First-principles data

khatyrkite (copper dialuminide) by BEEF-vdW → volume 15.0 Å^3/atom; vs expt.: volume = 14.96 Å³/atom (diffraction)
tetragonal Heusler Rh2FeSn by GGA-PBE → volume 15.2 Å^3/atom
YNi2B2C (yttrium nickel borocarbide) (I4/mmm) by DFT-LDA → volume 10.3 Å^3/atom
Y5Sn3 (P63/mcm) by r2SCAN+D4 → volume 28.4 Å^3/atom; vs expt.: volume = 28.03 Å³/atom (diffraction)
orthoferrite SmFeO3 (Pnma) by GGA-PBE → volume 11.9 Å^3/atom; vs expt.: volume = 11.64 Å³/atom (296 K, diffraction)
LaAu2Ge2 (I4/mmm) by MS2 → volume 20.3 Å^3/atom
α-bismuth sesquioxide by HSE06 hybrid DFT → volume 17.1 Å^3/atom; vs expt.: volume = 16.51 Å³/atom (diffraction)
V2C (Pbcn) by DFT-LDA → volume 10.4 Å^3/atom; vs expt.: volume = 10.99 Å³/atom (diffraction)
C15 ZrMo2 (Fd-3m) by B3LYP → volume 18.6 Å^3/atom; vs expt.: volume = 18.15 Å³/atom (diffraction)
hexagonal gallium mononitride by BEEF-vdW → volume 11.9 Å^3/atom; vs expt.: volume = 11.52 Å³/atom (diffraction)
Ba2ZnV2O8 (P21/c) by DFT-LDA → volume 14.3 Å^3/atom; vs expt.: volume = 15.12 Å³/atom (diffraction)
CaSiN2 (calcium silicon nitride) (Pbca) by r2SCAN0 → volume 11.9 Å^3/atom; vs expt.: volume = 12.11 Å³/atom (150 K, diffraction)